formula, symmetry, system, functional, remark, result, experiment
tetragonal BaAg₃Pb, "I4mm, no. 107", -, HISS, without LO-TO splitting, maximum zone-center phonon frequency (no LO-TO splitting) 140 cm^-1, -
orthorhombic KCuSe, "Cmcm, no. 63", -, GGA-PBEsol, -, minimum optical phonon frequency ω_min at the Γ point (imaginary modes negative) 23.60 cm^-1, -
triclinic Ag₂Al₂Se₂TeS, "P1, no. 1", -, MACE-MPA-0 (machine-learned potential), -, atomic volume 26 Å³/atom, -
Al2B3P4Sb, R3m, on the lattice of Al2B3P4As, PET-OMAD-S (machine-learned potential), -, minimum optical phonon frequency ω_min at the Γ point (imaginary modes negative) 60.38 cm^-1, -
tetragonal ZrMo₂N₃, "P4/nmm, no. 129", -, GGA-PBEsol, -, computed band gap Eg 0.0 eV, -
chalcopyrite ZnGeP₂, -, +1% (110) biaxial strain, HSE, -, atomic volume 20 Å³/atom, unstrained ZnGeP2 (I-42d): volume = 20.05 Å³/atom (diffraction)
orthorhombic ReRh₂, "Immm, no. 71", -, HSE, -, minimum optical phonon frequency ω_min at the Γ point (imaginary modes negative) 132.5 cm^-1, -
orthorhombic Ti₅Ga, "Cmmm, no. 65", -, MACE-MPA-0 (machine-learned potential), -, ΔEf -0.2 eV per atom, -
triclinic LaNiO₄, "P-1, no. 2", -, PBEsol+DMFT, -, maximum dynamically screened moment of a d shell in the paramagnetic state 1.052 μ_B; highest instantaneous on-site magnetic moment of the d electrons 1.360 μ_B, -
In4PAsSb2, P-4m2, -, GGA-PBEsol, -, elastic modulus C44 29.36 GPa; ν_VRH 0.303; HV (empirical estimate) 3.430 GPa; polycrystalline longitudinal elastic wave velocity vl 3.830 km s⁻¹; transverse wave speed cT in a polycrystalline solid 2.034 km s⁻¹; elastic-constant Debye temperature TD 216.4 K, -
trigonal Ga₂Al₂N₃P, "P3m1, no. 156", "uniaxial [1-100] strain of +2.4%, laterally clamped", MGGAC, -, N(E) within ~0.2 eV of EF 0.030 states/eV per atom, -
trigonal ZrCo₂P₂, "P-3m1, no. 164", pressurized to 1.5 GPa, GGA-PBEsol, -, atomic volume 14 Å³/atom, -
hexagonal CaZnSn, "P6₃mc, no. 186", pressurized to 1 GPa, PET-MAD-S 1.6 (machine-learned potential), -, atomic volume 23 Å³/atom, CaZnSn (P63mc) at ambient pressure: volume = 23.86 Å³/atom (diffraction)
M'-YTaO₄, "P2/c, no. 13", -1% (100) biaxial strain, r²SCAN, -, "minimum optical phonon frequency ω_min at the Γ point (imaginary modes negative) 122.8 cm^-1; relative permittivity εr (electronic contribution, averaged over directions) 4.323; static refractive index n(0) averaged over directions 2.079", -
hexagonal Mo₂BSn, "P6₃/mmc, no. 194", -, rev-vdW-DF2, -, N(E) within ~0.2 eV of EF 0.677 states/eV per atom, -
tetragonal Ta₂NbW₃, "P4/mmm, no. 123", -, HSE, -, N(E) within ~0.4 eV of EF 0.637 states/eV per atom, -